First-principles data

According to r2SCAN meta-GGA, beta-Mg$_2$P$_2$O$_7$ has an atomic volume of 10.6 A^3/atom. In the lab, Mg2P2O7 (C2/m) shows a volume of 10.69 Å³/atom (diffraction). At the PBEsol+DMFT level, Ba$_2$SrRuSe$_6$ (R-3, no. 148) shows a largest long-lived d-shell local moment in the paramagnetic state of 1.783 Bohr magnetons and a maximum equal-time d-shell moment of 2.248 Bohr magnetons. According to TM, MgSnAsSb (R3m, no. 160) has an atomic volume of 30.2 A^3/atom. At the DFT (PBEsol) level, zinc-blende BeSe (+1.6% equibiaxial strain in (110)) shows an elastic strain energy of 4.282 meV per atom and an average of the two in-plane principal stresses (tension taken as positive) of 2.762 GPa. At the r2SCAN meta-GGA level, ordered Cd$_{0.75}$Zn$_{0.25}$Te (Amm2, no. 38) (uniaxial strain ∥ [100]: +1.5%) (remark: without LO-TO splitting) shows a highest phonon wavenumber at q = 0 (without LO–TO splitting) of 161 cm^-1. At the HSE06 hybrid DFT level, ordered Cd$_{0.5}$Mg$_{0.5}$O (P4/mmm, no. 123) shows a computed direct band gap of 3.695 eV. At the SOGGA level, Au$_2$AgZn (P4/mmm, no. 123) shows an incompressibility of 152 GPa. According to MS0, AgCu2Sn2 (P-6m2) (on the lattice of PdCu2Sn2) has a DOS within ~0.2 eV of E$_F$ of 0.357 states/eV per atom. According to r2SCAN meta-GGA, Si$_2$S$_3$O (C2, no. 5) (+3% equibiaxial strain in (010)) has a computed direct band gap of 3.741 eV. According to DFT-LDA, Nb$_3$Se$_2$Te$_4$ (P3m1, no. 156) (1 GPa) has an atomic volume of 23.4 A^3/atom. According to BLYP, Ba2SeH2 (P-3m1) (at 8 GPa) has an atomic volume of 23.8 A^3/atom. According to optB88-vdW, B2 CoGa has an atomic volume of 12.1 A^3/atom. Measurements on it find a volume of 11.98 Å³/atom (diffraction). According to PET-OMat-S (machine-learned potential), MgHgSe2 (I-42d) (+2% uniaxial strain along [001]) (remark: without LO-TO splitting) has a highest phonon wavenumber at q = 0 (without LO–TO splitting) of 273 cm^-1. According to HSE06 hybrid DFT, ordered Hg$_{0.25}$Mg$_{0.75}$Se$_{0.75}$Te$_{0.25}$ (P3m1, no. 156) (-1.2% equibiaxial strain in (11-20)) has a computed E$_g$ of 1.30 eV. At the MACE-MPA-0 (machine-learned potential) level, Zr$_6$In$_3$C$_2$As (Cm, no. 8) shows a v$_t$ (polycrystal) of 2.730 km s⁻¹ and a Debye characteristic temperature from elastic data of 335.7 K. At the r2SCAN meta-GGA level, BAlAs2 (Pmm2) (-3% biaxial strain in the (001) plane) shows an elastic strain energy of 19.95 meV per atom and an average of the two in-plane principal stresses (tension taken as positive) of -6.173 GPa.